Computed values

Task: estimate the HSE03 result for TiTaSi (I4/mmm).
Answer: calculated band gap Eg 0.00 eV

Task: estimate the r²SCAN+rVV10 result for InHf₂S (R3m).
Answer: formation energy per atom -0.88 eV/atom

In the lab, SnO2 (P42/mnm) shows a volume of 11.92 Å³/atom (diffraction).
Task: estimate the SevenNet-0 (machine-learned potential) result for SnO₂ (P4₂/nmc).
Answer: V/N 12.0 Å³/atom

Q: What does BLYP+D3(BJ)-ATM give for PtSr₂H₄ (I4/mmm)?
A: The V/N is 14.1 Å³/atom.

Task: estimate the SevenNet-0 (machine-learned potential) result for Ru₃TiB (Pm-3m).
Answer: V/N 13.5 Å³/atom

Q: What does HSE06 give for HgMg₃S₄ (P-43m) ([001] axis strained by -2.25%, remaining dimensions unchanged)?
A: The calculated lowest direct band-gap energy E_dir is 2.915 eV.

Task: estimate the LAK result for GaLi₄Br₅ (I4/m) (remark: doubtful: it includes the strain energy of another functional's geometry).
Answer: formation energy per atom -1.58 eV/atom

Task: estimate the PBEsol result for AgCuNi₆Co₄ (I4/mmm).
Answer: bulk modulus 211 GPa

Q: What does AM05 give for WTa₄ (R-3m)?
A: The DOS near EF (about ±0.2 eV) is 1.061 states/eV per atom.

Task: estimate the r2SCAN result for HfRbCsCl₄Br₂ (I-4m2) (remark: doubtful: the cell and its end members may not have kept one structure).
Answer: mixing energy relative to Rb₂HfCl₄Br₂ and Cs₂HfCl₄Br₂ in the I4/mmm structure 2.058 meV per atom

Task: estimate the LDA result for ZrRhNiCu (Pmmm).
Answer: DOS near EF (about ±0.2 eV) 0.293 states/eV per atom and average Fermi velocity 3.113 10⁵ m/s

Task: estimate the PBEsol result for Ge₁₁C₅ (P3m1).
Answer: min. optical phonon freq. at Γ (imag. as negative) -383.0 cm⁻¹

Q: What does rVV10 give for SnTe2 (P21/c) (remark: without LO-TO splitting)?
A: The highest optical phonon frequency at Γ is 173 cm⁻¹.

Q: What does HISS give for KMg₄SbBi₂ (P4/mmm)?
A: The calculated band gap Eg is 1.32 eV.

Q: What does r²SCAN+D4 give for Ag₂SiSe₃ (Cmc2₁)?
A: The formation energy per atom is -0.31 eV/atom.

Task: estimate the r2SCAN result for Au₂InAsSe₄ (P1) (remark: without LO-TO splitting).
Answer: highest optical phonon frequency at Γ 244 cm⁻¹

Q: What does PBEsol give for Al₆Cu₂YLa (Amm2)?
A: The formation energy per atom is -0.46 eV/atom.

Task: estimate the HSE06 result for BeCu2GeSe3S (Cm).
Answer: electron effective mass m* 0.31 mₑ

Q: What does r2SCAN give for AgKO₂ (C2/c)?
A: The V/N is 19.7 Å³/atom.

Q: What does PBEsol give for CoInSi (P21/m)?
A: The bulk modulus is 129 GPa.

Q: What does PBEsol give for FeLu₃Sb (Pm-3m)?
A: The bulk modulus is 64 GPa.

Task: estimate the r2SCAN result for MoN (Pm-3m).
Answer: room-temperature resistivity 25.5 micro-ohm cm

Q: What does PBEsol give for NbHfSi₂CGe₃ (Cm)?
A: The calculated band gap Eg is 0.00 eV.

Task: estimate the HSE06 result for TlNO3 (R3m) (on the lattice of KNO3).
Answer: calculated lowest direct band-gap energy E_dir 4.282 eV